Computed values

Substitutional Al on the Si site (Al(Si)) (next to 2 C) in ordered Sn0.5Si2Ge1.5C (#8) (substitution level 1/12) was studied in DFT-PBEsol, where its substitution energy E_sub equals -0.8 eV.

Within rVV10, substitutional As on the S site (As(S)) (next to 2 Ti and 1 Zr) in ordered Zr0.5Ti0.5S2 (#12) (substitution level 1/24) is found to have a calculated gap between the highest occupied and lowest unoccupied levels of 0.000 eV.

Within DD-RSH-CAM, Te substituting for Se (site 4 of 4) in Ga3Se2S (P3m1) (1 in 12) is found to have a calculated widest DOS gap near the Fermi level EF of 2.197 eV and a calculated gap between the highest occupied and lowest unoccupied levels of 2.197 eV.

The (110) surface of Mn2CoSb (F-43m) (8.3 Å film) was studied in vdW-DF-cx (remark: doubtful: the run may have ended in a false, metastable or unconverged electronic or spin state), where its magnetic moment per atom equals 1.6 μB per atom.

Substitutional S on the O site (S(O)) in cubic perovskite SrSiO3 (substitution level 1/24) was studied in MS1 (remark: doubtful: it includes the strain energy of another functional's geometry), where its substitution energy E_sub equals 5.1 eV.

Within HSE12s, a sheet of CdBr2 (R-3m) (3 layers) is found to have an EA of 3.9 eV.

Substitutional La on the Sc site (La(Sc)) (7-fold site) in Sc4Ir3 (#166) (substitution level 1/16) was studied in PET-OMAD-S (machine-learned potential), where its substitution energy E_sub equals 1.4 eV.

Within PET-OMat-S (machine-learned potential), FeIrGa (10-10) (#189) (16.4 Å thin film) is found to have a surface formation energy of 1.7 J/m².

ordered Ta0.5Nb1.5C (#31) was studied in r2SCAN+rVV10, where its mean atomic volume equals 14 Å3/atom.

Si substituting for C in rock-salt TaC (Fm-3m) (1 in 27) was studied in optPBE-vdW, where its electronic density of states near the Fermi level (within about 0.4 eV) equals 0.329 states/eV per atom.

Experiment gives undoped HfSe3 (P21/m) a band gap of 1.02 eV. Within DFT-HSE06, substitutional Pd on the Se site (Pd(Se)) (site 3 of 3) in HfSe3 (#11) (substitution level 1/24) is found to have a calculated widest DOS gap near the Fermi level EF of 0.796 eV and a calculated gap between the highest occupied and lowest unoccupied levels of 0.796 eV.

Within optB88-vdW, Mg3Y3IrZn2 (P-62m) is found to have an electronic density of states near the Fermi level (within about 0.2 eV) of 1.154 states/eV per atom.

Substitutional Cu on the Mg site (Cu(Mg)) (site 2 of 2) in Mg3CdZn2O6 (#115) (substitution level 1/12) was studied in DFT-r2SCAN, where its unit-cell parameter a equals 3.299 Å, its unit cell dimension c equals 13.74 Å, its ⟨d⟩ from the doped site to its 4 NNs equals 1.985 Å and its per-atom volume change ΔV/V0 equals -0.206 %.

The (11-20) surface of HfAuAl (P-6m2) (4.4 Å film) was studied in DFT-HSE06, where its calculated band gap equals 0.0 eV.

Within PET-OMat-S (machine-learned potential), a neutral S vacancy defect (Vac(S)) (site 3 of 5) in In2S5 (#9) (28-atom cell, In-rich growth conditions) (remark: doubtful: this method may have relaxed the cell to another structure than the given one) is found to have a formation energy of 0.1 eV.

Within DFT-r2SCAN, In4NAs3 (#115) is found to have a unit-cell parameter a of 4.138 Å and a unit cell dimension c of 11.51 Å.

Within r2SCAN+SOC, CaMgYZn (110) (#216) (7.8 Å thin film) is found to have a work function φ of 3.4 eV.

Within DFT-HSE06, ordered In0.2Ga0.8As (#8) is found to have a unit-cell parameter a of 13.52 Å, a length of lattice vector b of 4.076 Å, a unit cell dimension c of 9.991 Å, a ρ of 5.323 g/cc, an average distance from each atom to its closest neighbor of 2.475 Å and a β (conventional cell) of 119.4 degrees.

Within DFT-r2SCAN, Cd substituting for Fe in cubic perovskite SrFeO3 (Pm-3m) (1 in 7) (remark: doubtful) is found to have a substitution energy E_sub of 3.0 eV.

Within DFT-HSE06, a neutral Se vacancy defect (Vac(Se)) (next to 1 In and 2 Sb) in a sheet of InSbSe3 (20-atom supercell) is found to have an ionization potential of 5.1 eV.

Substitutional Zn on the Ge site (Zn(Ge)) in L12 Ni3Ge (substitution level 1/8) was studied in DFT-HSE06, where its electronic density of states near the Fermi level (within about 0.4 eV) equals 0.551 states/eV per atom.

A neutral Pd-on-Sn antisite defect (Pd(Sn)) (6-fold site) in PdAu3In3Sn3 (#156) (30-atom supercell) was studied in r2SCAN+rVV10 (remark: doubtful), where its electronic density of states near the Fermi level (within about 0.4 eV) equals 0.357 states/eV per atom.

Substitutional Hf on the Zr site (Hf(Zr)) in Zr3Ag3S8 (#166) (substitution level 1/6) was studied in DFT-r2SCAN, where its substitution energy E_sub equals 0.0 eV.

SrCa2Zn3 (110) (#123) (10.4 Å thin film) was studied in r2SCAN+rVV10, where its surface formation energy equals 0.8 J/m².